DD-PBE0 predicts that K<sub>2</sub>TlVSe<sub>4</sub> (space group #121) has a calculated energy band gap of 2.46 eV. MS1 predicts that ZrGeO4 (space group I41md) (on the lattice of ZrPbO4) has a calculated energy band gap of 1.17 eV. DD-r²SCANH gives CaZn<sub>2</sub>WO<sub>6</sub> (space group #146) a calculated energy band gap of 5.20 eV. In experiments on Zr3N4 (I-43d), the band gap is 1.6 eV (cubic (c-Zr3N4)). r²SCAN+D3(BJ) predicts that c-Zr3N4 (space group I-43d) has a calculated energy band gap of 1.00 eV. DFT-HSE06 gives lanthanum yttrium oxide (space group #148) a calculated energy band gap of 5.43 eV. DFT-PBEsol gives Ti<sub>2</sub>V<sub>3</sub>S<sub>4</sub>Se<sub>6</sub> (space group #156) a calculated energy band gap of 0.00 eV. RS-DDH gives cubic NO2 (space group Im-3) a calculated energy band gap of 6.57 eV. DFT-HSE06 predicts that Cd3Mg2SeTe4 (space group I-4m2) (at 2 GPa) has a calculated energy band gap of 2.05 eV. HISS predicts that ordered Cd<sub>0.4</sub>Hg<sub>0.2</sub>Mg<sub>0.4</sub>S (space group #160) has a calculated energy band gap of 2.37 eV. DFT-HSE06 gives Sr<sub>2</sub>RuAuSi<sub>2</sub> (space group #115) a calculated energy band gap of 0.00 eV. TPSSh gives Rb<sub>2</sub>PbO<sub>3</sub> (space group #36) (using the Cs<sub>2</sub>PbO<sub>3</sub> cell parameters) a calculated energy band gap of 2.27 eV. DFT-HSE06 predicts that SrAc<sub>2</sub>S<sub>2</sub>H<sub>4</sub> (space group #139) has a calculated energy band gap of 2.24 eV. r²SCANh gives NaRuF6 (space group #148) (biaxially strained by +1% in the (0001) plane) a calculated energy band gap of 3.25 eV. r²SCAN+SOC predicts that InGaS<sub>2</sub>Se (space group #8) (biaxially strained by +2.25% in the (001) plane, cell otherwise fixed) has a calculated energy band gap of 0.80 eV. r²SCANh gives InGa3P2Sb2 (space group P-4m2) (-3% biaxial strain in the (001) plane, other dimensions held) a calculated energy band gap of 1.03 eV. DFT-r2SCAN gives Sn3Ge2Si (space group Imm2) (remark: doubtful: the gap is so narrow that the bands may be crossed or inverted) a calculated energy band gap of 0.07 eV. DFT-PBEsol gives VMo<sub>2</sub>CrO<sub>6</sub> (space group #146) (at 8 GPa) a calculated energy band gap of 0.00 eV. Experiment gives Kr (Fm-3m) at ambient pressure a band gap of 11.59 eV. ωB97X gives krypton (space group #223) (at 1.5 GPa) a calculated energy band gap of 12.78 eV. Experiment gives BaCuSeF (P4/nmm) a band gap of 3.0 eV (298 K, bulk sample, undoped). AM05 gives BaCuSeF (space group P4/nmm) a calculated energy band gap of 1.42 eV. evGW0@r²SCAN gives LiNa2AgI4 (space group I-42m) a calculated energy band gap of 5.39 eV. Experiment gives MgTe (F-43m) a band gap of 3.6 eV. DFT-HSE06 predicts that MgTe (space group F-43m) has a calculated energy band gap of 3.28 eV. HSE12s predicts that LiZrRhPb (space group F-43m) has a calculated energy band gap of 1.42 eV. SCAN predicts that Sn<sub>5</sub>GeSe<sub>6</sub> (space group #12) has a calculated energy band gap of 0.00 eV. When unstrained La2S3 (phase not stated) is measured, the band gap is 2.77 eV. DFT-HSE06 predicts that lanthanum sesquisulfide (space group #148) (using the Lu<sub>2</sub>S<sub>3</sub> cell parameters) has a calculated energy band gap of 3.09 eV.